Calculated properties

crystal & space group & case & functional & remark & result & lab value \\
\hline
ZrV$_5$CN$_5$ & P3m1 & -1% biaxial strain in the (0001) plane & revTPSS & - & density of states within about 0.4 eV of the Fermi level 0.408 states/eV per atom & - \\
ReMo$_{3}$S$_{6}$Se$_{2}$ & P3m1, No. 156 & - & r²SCAN+rVV10 & - & density of states within about 0.4 eV of the Fermi level 0.242 states/eV per atom & - \\
simple cubic Sn & - & - & LAK & - & density of states within about 0.4 eV of the Fermi level 0.584 states/eV per atom & - \\
LiNbS$_2$ (lithium niobium sulfide) & P-6m2 & -0.5% biaxial strain in the (0001) plane & GGA-PBEsol & - & density of states within about 0.4 eV of the Fermi level 0.326 states/eV per atom; energy relative to the unstrained cell 0.548 meV/atom; mean in-plane stress, positive in tension -0.937 GPa & - \\
intermetallic Sr$_2$Ag$_5$Zn$_5$ & P6mm & +1.5% biaxial strain in the (0001) plane & PW91 & doubtful & density of states within about 0.4 eV of the Fermi level 0.461 states/eV per atom & - \\
intermetallic Fe$_9$Pt$_2$Co & P4/mmm & - & GGA-PBEsol & - & density of states within about 0.4 eV of the Fermi level 0.805 states/eV per atom; spin polarisation near the Fermi level -44.44 %; largest spin moment on one atom 2.815 μB & - \\
Sn$_5$Si$_7$ (tin silicide) & Cm & +2% biaxial strain in the (001) plane, other dimensions held & r²SCAN+SOC & - & density of states within about 0.4 eV of the Fermi level 0.056 states/eV per atom & - \\
intermetallic PtMn & P4/mmm & +3% uniaxial strain along [001] & r²SCAN & doubtful: the run may have ended in a false, metastable or unconverged electronic or spin state & density of states within about 0.4 eV of the Fermi level 0.385 states/eV per atom; largest spin moment on one atom 3.896 μB & unstrained PtMn (P4/mmm): ordered moment 4.3 μB (for Mn, neutron diffraction) \\
SbI4 & Imma & - & PBE+D3(BJ) & doubtful & density of states within about 0.4 eV of the Fermi level 0.700 states/eV per atom & - \\
Ba3TaSn2O9 & P4/mmm & on the lattice of Ba3TaTi2O9 & GGA-PBE & doubtful & density of states within about 0.4 eV of the Fermi level 0.120 states/eV per atom & - \\
intermetallic Ni$_2$Cu & P-3m1 & - & GGA-PBE & - & density of states within about 0.4 eV of the Fermi level 1.432 states/eV per atom; largest spin moment on one atom 0.014 μB & - \\
tetragonal Nb$_5$Ge$_3$ & - & -3% biaxial strain in the (110) plane & LDA & - & density of states within about 0.4 eV of the Fermi level 0.448 states/eV per atom & - \\
LiAg2Al & P4/mmm & P4/mmm order with 67% unlike pairs & LDA & doubtful & density of states within about 0.4 eV of the Fermi level 0.238 states/eV per atom & - \\
Pt$_3$Ni$_5$Ge$_3$Si$_5$ & Pm & +1.5% biaxial strain in the (001) plane & GGA-PBEsol & - & density of states within about 0.4 eV of the Fermi level 0.295 states/eV per atom; energy relative to the unstrained cell 4.635 meV/atom; mean in-plane stress, positive in tension 3.679 GPa & - \\
FeGe$_2$ (iron germanide) & Fmmm & - & r²SCAN+rVV10 & - & density of states within about 0.4 eV of the Fermi level 0.309 states/eV per atom; largest spin moment on one atom 1.864 μB & FeGe2 (I4/mcm): ordered moment 1.2 μB (for Fe) \\
PtCdPb & P4/nmm & - & GGA-PBE & - & density of states within about 0.4 eV of the Fermi level 0.466 states/eV per atom & - \\